Simulation summary

crystal	symmetry	case	measured	method	remark	cell volume per atom [Å³ per atom]
TlSe-type In₀.₅Ga₀.₅Te	-	at 1 GPa	-	MACE-MPA-0 (machine-learned potential)	-	30
rhombohedral KErS₂	R3̄m	-	volume 25.17 Å³/atom (296 K, diffraction)	DFT-PBEsol	not the ground state	25
monoclinic NiAg₃	C2/m	-	-	DFT (r2SCAN)	-	16
orthorhombic MoAlO₄	Cmmm	-	-	DFT-PBEsol	-	10
Ti3Ir2NiInAl2	Amm2	-	-	optPBE-vdW	-	16
hexagonal CsZnP	P6̄m2	-	-	MS1	-	29
PdGa2	Fm-3m	-	-	LAK	-	18
tetragonal PdIrGe	P4/nmm	-	-	DFT (r2SCAN)	-	16
cubic ZrPt₄Sn	F4̄3m	-	-	DFT (r2SCAN)	-	18
Hf3Ag	P4/mmm	-	-	DFT (LDA)	-	19
monoclinic AlBN₂	Pm	at 5 GPa	-	r2SCAN+rVV10	-	9
GePbSi2C3Sn	Cm	-	-	DFT-PBEsol	-	16
monoclinic Cs₂H₂SeS	Pm	-	-	DFT-PBEsol	-	31
orthorhombic ordered Ga₀.₅Al₀.₅P₀.₅Sb₀.₅	Pmm2	-	-	DFT (r2SCAN)	-	24
orthorhombic Co₄AlIn₂Ge	Pmmm	-	-	DFT (r2SCAN)	-	13
rhombohedral Ta₂CrMn₃	R3̄m	-	-	vdW-DF2	-	14